1. NpPt (space group Cmcm), +3% biaxial strain in the (001) plane: PET-OMat-S (machine-learned potential) average volume per atom 22.9 Å³ per atom
2. TiPtIn (space group P-62m): MACE-MPA-0 (machine-learned potential) average volume per atom 18.0 Å³ per atom
3. Co3Ga2B2 (space group Cmmm): r²SCAN average volume per atom 9.7 Å³ per atom
4. Lu2Cu2S5 (space group P4_2/m): PET-OMat-S (machine-learned potential) min. optical phonon freq. at Γ (imag. as negative) 14.29 cm^-1
5. LaYSbBi (space group R3m): r²SCAN calculated band gap 0.00 eV
6. Na3NpO4 (space group Fmmm): GGA-PBEsol (remark: doubtful) calculated band gap 0.00 eV
7. ScSbSeTe2, sheet: GGA-PBEsol calculated band gap 1.10 eV
8. SrMoS4 (space group I4_1/amd): HSE m_e* 0.59 m₀
9. Fe2Co2Cu5Au3 (space group Cm), -1.5% biaxial strain in the (001) plane, other dimensions held: GGA-PBEsol avg. NN distance r_NN 2.455 Å, shortest Co nearest-neighbour distance 2.323 Å, maximum first-shell bond length around cobalt 2.852 Å
10. BaAlCuS3 (space group Cmcm): LDA calculated E_g (direct) 0.775 eV
11. Sr3SiH2 (space group Cmcm): GGA-PBEsol Debye temperature Θ_D from the average sound velocity 277.2 K
12. CsHgNO3Cl2 (space group P6_3/mmc), +1% biaxial strain in the (10-10) plane: LAK calculated E_g (direct) 3.560 eV; vs measured: unstrained CsHgNO3Cl2 (P63/mmc): band gap = 3.1 eV
13. Ni2CuSn (space group P4/mmm): HSE (remark: without LO-TO splitting) highest-frequency Γ mode without LO–TO splitting 237 cm^-1
14. Mo4AlGeC2 (space group P-6m2), -2.4% biaxial strain in the (10-10) plane: HSE average volume per atom 12.7 Å³ per atom
15. SnGeBi4Te8 (space group Cm), +1.5% uniaxial strain along [010]: r2SCAN+D3(BJ) a 28.33 Å, lattice parameter b 4.426 Å, unit cell dimension c 7.526 Å, crystal density 7.230 g/cm^3, avg. NN distance r_NN 3.023 Å, shortest Bi nearest-neighbour distance 3.044 Å
16. La2CdZnSb2O2 (space group P-4m2): MACE-MPA-0 (machine-learned potential) average volume per atom 22.4 Å³ per atom